- Hf4FeP (P4/mcc, #124): DFT-r2SCAN cell volume per atom 18.1 Å³/atom
- BaCoSi2O6 (C2/c, #15): r2SCAN+U cell volume per atom 12.4 Å³/atom
- Ag2Cd (P-62m, #189), without spin polarization: DFT-r2SCAN cell volume per atom 18.3 Å³/atom
- MgMn4O8 (Cm, #8): DFT-r2SCAN cell volume per atom 10.2 Å³/atom
- RbCrCl3 (P4/mbm, #127): r2SCAN+U cell volume per atom 25.5 Å³/atom
- La3TlC (Pm-3m, #221): DFT-r2SCAN cell volume per atom 28.8 Å³/atom
- MnRhZn (I4mm, #107): DFT-r2SCAN cell volume per atom 13.9 Å³/atom
- HgB2O3F2 (P31m, #157): r2SCAN+rVV10 cell volume per atom 9.4 Å³/atom
- NdOs2B2 (Fddd, #70): DFT-PBE cell volume per atom 15.2 Å³/atom
- Hg3B4O8 (P-1, #2): r2SCAN+rVV10 cell volume per atom 12.7 Å³/atom
- ScPt4AgGe (P4/mmm), no spin: DFT-r2SCAN cell volume per atom 16.4 Å³/atom
- CsFe2(PO4)2 (Pmc21, #26): DFT-r2SCAN cell volume per atom 18.8 Å³/atom
- K2SrFeH6 (Fm-3m, #225): DFT-PBE cell volume per atom 13.3 Å³/atom
- NaRhAs (P21/c, #14): DFT-PBEsol cell volume per atom 18.5 Å³/atom
- FeThS3 (Cmcm, #63): DFT-r2SCAN cell volume per atom 20.0 Å³/atom
- CrSbO4 (I41md, #109): DFT-r2SCAN cell volume per atom 10.8 Å³/atom
- TlInTe2 (P42/mmc, #131): DFT-PBE cell volume per atom 36.4 Å³/atom; vs lab value: TlInTe2 (I4/mcm): volume 32.28 Å³/atom (diffraction)
- NaNi2AlO6 (C2/m, #12): r2SCAN+rVV10 cell volume per atom 10.8 Å³/atom
- Li2BaGe (Pmmn, #59): DFT-PBE cell volume per atom 25.3 Å³/atom
- GdPd2Bi (I4/mmm): DFT-r2SCAN cell volume per atom 20.8 Å³/atom
- Na2MoO4 (Fddd, #70): DFT-r2SCAN cell volume per atom 14.9 Å³/atom; vs lab value: Na2MoO4 (Fd-3m): volume 13.50 Å³/atom (298 K, diffraction)
- Gd2NiRh (Fm-3m, #225): DFT-r2SCAN cell volume per atom 20.1 Å³/atom
- LiMnS2 (I41/amd): DFT-r2SCAN cell volume per atom 16.3 Å³/atom
- MgCoAl2 (P21/c, #14): r2SCAN+rVV10 cell volume per atom 14.8 Å³/atom
- Ba3PbHfO6 (R-3c, #167): DFT-r2SCAN cell volume per atom 17.8 Å³/atom
- NaBeP (Pnma, #62): DFT-r2SCAN cell volume per atom 14.7 Å³/atom
- Si16Sb8As30Te9 (P-3), no spin: r2SCAN+rVV10 cell volume per atom 26.6 Å³/atom
- LiAgCrF6 (C2/c, #15): r2SCAN+U cell volume per atom 11.8 Å³/atom
- CsCl-type MgRh (Pm-3m): DFT-PBE cell volume per atom 15.2 Å³/atom; vs lab value: volume 14.88 Å³/atom (diffraction)
- KCuS (Cmcm, #63): r2SCAN+rVV10 cell volume per atom 24.1 Å³/atom
- Ca2FeZrO6 (P21/c, #14): r2SCAN+U cell volume per atom 11.9 Å³/atom
- Hg9O8Cl2 (P-1, #2): r2SCAN+rVV10 cell volume per atom 17.7 Å³/atom